Hf2CoIn in P4/mmm
functional: r2SCAN+SOC
total magnetic moment per atom: 0.34 μ_B/atom

PdCrO4 in Cmmm, spins up-up-down
functional: DFT (LDA)
total magnetic moment per atom: 0.07 μ_B/atom

Mg2MnSe3 in Imm2, at 4 GPa
functional: BEEF-vdW
total magnetic moment per atom: 0.83 μ_B/atom

PuGa in I4/mmm
functional: DFT-PBEsol
total magnetic moment per atom: 2.69 μ_B/atom

OsP6O12 in R-3
functional: HSE06+D3(BJ)
total magnetic moment per atom: 0.11 μ_B/atom

Fe5Al3 in Im-3m
functional: DFT (LDA)
total magnetic moment per atom: 0.51 μ_B/atom

Cr2PdTe6 in P-31m, at 2 GPa
functional: PBEsol+SOC
total magnetic moment per atom: 0.55 μ_B/atom

Hf2VS2Se4 in Cm, +2% biaxial strain in the (001) plane
functional: r2SCAN+D3(BJ)
total magnetic moment per atom: 0.12 μ_B/atom

Fe6AlGe in P-6m2, spins alternating (0001) planes
functional: optPBE-vdW
total magnetic moment per atom: 0.02 μ_B/atom

TiMn2Fe5 in I4/mmm, +3% biaxial strain in the (001) plane
functional: DFT-PBEsol
remark: doubtful: it relaxed to a cell whose proportions differ from the given one's by over 8%
total magnetic moment per atom: 0.60 μ_B/atom

CoS2O7 in P-1
functional: DFT-r2SCAN
total magnetic moment per atom: 0.30 μ_B/atom

FeMnCo2Pd8 in P-31m
functional: DFT-HSE06
total magnetic moment per atom: 1.12 μ_B/atom

MnB2 in P6/mmm
functional: r2SCAN+SOC
total magnetic moment per atom: 0.00 μ_B/atom
observed: saturation moment per atom = 0.0833 μB (AlB2 type, bulk magnetic measurements)

Fe2Mn in C2/m, +3% uniaxial strain along [010], other dimensions held
functional: DFT-PBEsol
total magnetic moment per atom: 0.00 μ_B/atom

Cs2KMoF6 in Fm-3m
functional: DFT-HSE06
total magnetic moment per atom: 0.30 μ_B/atom

Fe4Ni2CdGa in P-4m2
functional: r2SCAN-L
total magnetic moment per atom: 1.31 μ_B/atom

Fe4CoSe8 in C2/m
functional: DFT-PBEsol
total magnetic moment per atom: 0.18 μ_B/atom

Tl3MnCl5 in I4/mcm
functional: DFT-r2SCAN
total magnetic moment per atom: 0.56 μ_B/atom

CuCl2 in P21/c
functional: PBEsol+SOC
total magnetic moment per atom: 0.33 μ_B/atom

Co3Mn2Pd2Ni in P-4m2
functional: v2-sregTM
total magnetic moment per atom: 1.70 μ_B/atom

MnCo2Sn in I4/mmm
functional: BLYP
remark: not the ground state
total magnetic moment per atom: 0.00 μ_B/atom
observed: MnCo2Sn (L21): saturation moment per atom = 1.27 μB (spontaneous magnetisation at 4.2 or 5 K)

YUO4 in P4/mmm, +1.6% biaxial strain in the (001) plane
functional: DFT-PBEsol
total magnetic moment per atom: 0.17 μ_B/atom

VMnFeGa in F-43m, +1.2% uniaxial strain along [111]
functional: DFT-r2SCAN
remark: doubtful
total magnetic moment per atom: 1.09 μ_B/atom
observed: unstrained VMnFeGa (alloy, disordered L2_1-type Heusler, Fe/Mn mixed 50:50, Fm-3m): saturation moment per atom = 0.23 μB (5 K, isothermal magnetization)

Cr2MoMnO8 in Cm
functional: DFT-r2SCAN
total magnetic moment per atom: 0.75 μ_B/atom